Calculations on the Sb_Co defect in CoRh₂O₄ (space group I4₁/amd) (1 out of 4) with PBEsol (remark: doubtful: the moment doesn't fit the electron count, so bands are partly filled on this k-mesh) yield a total spin moment per cell of 2.485 μ_B and a maximum atom-resolved spin moment of 2.267 μ_B.
Calculations on the (112̄0) surface plane of rhombohedral Bi (space group R3̄m) (13.7 Å slab) with WC yield a vacuum work function of 3.95 eV. When Bi (R-3m) is measured, the work function is 4.4 eV (average over several experimental determinations).
Calculations on CeTiS₂ (space group R3̄m) with MACE-MPA-0 (machine-learned potential) yield a bulk elastic modulus of 81 GPa.
With revPBE, we obtain for ScIn₂GaN₄ (space group Cmmm) (remark: doubtful: it includes the strain energy of another functional's geometry) a formation enthalpy of -0.10 eV per atom.
With vdW-DF2, we obtain for a (100) thin film of MnAlGe (approximately 10 Å thick, with Fe on the outermost Mn sites) a D(E) averaged from about 0.2 eV below to about 0.2 eV above E_F of 0.516 states/eV per atom, a degree of spin polarisation around E_F of -16.12 % and a maximum atom-resolved spin moment of 2.404 μ_B.
Calculations on Cu5Al (space group P2/m) with PBE yield a formation enthalpy of -0.09 eV per atom.
Calculations on the Ge_Ga defect in Al₃GaP₄ (space group P4̄3m) (1 out of 4) with PBE (remark: doubtful: the moment doesn't fit the electron count, so bands are partly filled on this k-mesh) yield a total spin moment per cell of 0.672 μ_B and a maximum atom-resolved spin moment of 0.076 μ_B.
Calculations on the (010) surface plane of In₂Al₂PAs₃ (space group Cm) (8.2 Å slab) with PBEsol yield an E_vac − E_CBM of 4.11 eV.
Calculations on ScGaGeSiO₇ (space group P1) with PBEsol yield an atomic volume of 11.3 Å3/atom.
With PBE+D4, we obtain for the V_Cd⁰ defect (next to 8 Cd) in NaCd₃ (space group Fm3̄m) (32-site supercell, μ_Cd at the Cd-rich limit) (remark: doubtful: it includes the strain energy of another functional's geometry) a formation energy E_f of 1.06 eV.
Calculations on HfTiS₄ (space group Pc) with PBE yield a length of lattice vector a of 6.038 Å, a cell parameter along the b axis of 5.972 Å, a cell length c of 6.245 Å, a mass density of 5.229 g/cm³, a mean nearest-neighbour distance of 2.446 Å and a β (conventional cell) of 90.64 deg.
With LDA, we obtain for a two-dimensional crystal of Sb₂Se₃ (space group Pnma) (N = 2 layers) an ionization potential (IP) of 5.11 eV. Measurements on Sb2Se3 (orthorhombic, Pbnm setting, Pnma) find an ionisation energy of 5.13 eV ((100) face, XPS valence band edge and secondary electron cut-off).